When AlN (aluminum nitride) (+0.75% shear, axes [0001] and [1-100]) is calculated with MEAM (force field), the strain energy is 0.127 meV/atom and the shear stress is 0.519 GPa. We ran optB86b-vdW on Na2IrO3 (C2/m) and found that its total magnetic moment per atom is 0.17 μB per atom. When NaCuGa2O4 (P-6m2) is calculated with MACE-MPA-0 (machine-learned potential) (remark: without LO-TO splitting), the ω_max(Γ) is 671 cm⁻¹. We ran PET-OMAD-S (machine-learned potential) on B1 scandium nitride (+2.25% shear, axes [001] and [110]) and found that its strain energy is 2.960 meV/atom and its shear stress is 3.774 GPa. When WMoS4 (P-6m2) (+2.4% [11-20] uniaxial strain) is calculated with PBE0@PBE, the calculated VBM–CBM gap is 1.92 eV. Experiment gives unstrained WMoS4 (alloy, P63/mmc) a band gap of 1.4 eV (photoluminescence at ambient conditions). When a sheet of CdI2 is calculated with WC (remark: without LO-TO splitting), the ω_max(Γ) is 157 cm⁻¹. When LiAuSb (P4/nmm) (-3% (100) biaxial strain, out-of-plane dimension fixed) is calculated with SCAN, the density of states N(E) averaged over approximately EF ± 0.2 eV is 0.453 states/eV per atom. When KAgAlF5 (Pmmm) (+2.25% shear, axes [001] and [100]) is calculated with r²SCANh, the calculated min. direct gap is 4.892 eV. We ran WC on FeAl (iron monoaluminide) (Pm-3m) and found that its calculated VBM–CBM gap is 0.00 eV. As measured, FeAl (Pm-3m) has a band gap of 0 eV (metallic, no gap). We ran PBE on Mn3Co3Pt2 (P4mm) (+1% biaxial strain in the (001) plane) (remark: not the ground state) and found that its total magnetic moment per atom is 2.10 μB per atom. We ran PBEsol on Sc4InAl2GaN8 (P2/m) (+2% [010] uniaxial strain) and found that its first-shell N bond distance (max.) is 2.325 Å and its mean lateral strain ε_lat is -0.393 %. When ScIn7N8 (C2/m) (-3% [001] uniaxial strain) is calculated with PET-OMat-S (machine-learned potential), the cell volume per atom is 12.7 A^3/atom. When RuCr2MoN4 (Pmm2) (in the unit cell of NbCr2MoN4) is calculated with PBEsol, the density of states N(E) averaged over approximately EF ± 0.2 eV is 0.632 states/eV per atom. We ran HSE06 on a free-standing 2D crystal of WMoO6 (strained +1.5% along both in-plane axes) and found that its calculated VBM–CBM gap is 1.02 eV. When wurtzite magnesium telluride (+3% [1-100] uniaxial strain) is calculated with LDA, the cell volume per atom is 33.4 A^3/atom. When unstrained MgTe (P63mc) is measured, the volume is 32.42 Å³/atom (diffraction). We ran PBE+D3(BJ) on Mo2VWS8 (P-6m2) and found that its total magnetic moment per atom is 0.06 μB per atom. We ran HSE06 on InP (indium phosphide) (-1.2% isotropic strain within the (110) plane) and found that its calculated min. direct gap is 1.132 eV. In experiments on unstrained InP (F-43m), the band gap is 1.35 eV (300 K). When Ga2AlSb3 (Imm2) is calculated with vdW-DF-cx, the wavenumber of the lowest-lying optical phonon at the Brillouin zone centre (negative if imaginary) is 52.88 cm⁻¹. When MoWN2 (P3m1) is calculated with PBE, the crystal density is 12.60 g/cm3, the average distance from each atom to its closest neighbor is 2.179 Å, the lattice parameter a is 2.857 Å and the lattice constant c is 22.95 Å. We ran HSE06 on tetragonal lead titanate (+2.4% (001) biaxial strain, out-of-plane dimension fixed) and found that its calculated VBM–CBM gap is 2.97 eV. We ran PET-OMat-S (machine-learned potential) on HfWN2 (P-6m2) and found that its K0 is 311 GPa. When NbV (Cmmm) (-2.4% biaxial strain in the (010) plane) is calculated with LAK, the density of states N(E) averaged over approximately EF ± 0.2 eV is 1.379 states/eV per atom, the avg. Fermi velocity vF is 4.359 10⁵ m/s, the strain energy is 17.95 meV/atom and the mean biaxial stress (tension positive) is -7.054 GPa. We ran PBEsol on SrBiNO2 (I4/mcm) (at 2.5 GPa) (remark: doubtful) and found that its density of states N(E) averaged over approximately EF ± 0.2 eV is 0.349 states/eV per atom. We ran r2SCAN on SnGe9 (Imm2) (-3% biaxial strain in the (100) plane) and found that its cell volume per atom is 22.9 A^3/atom.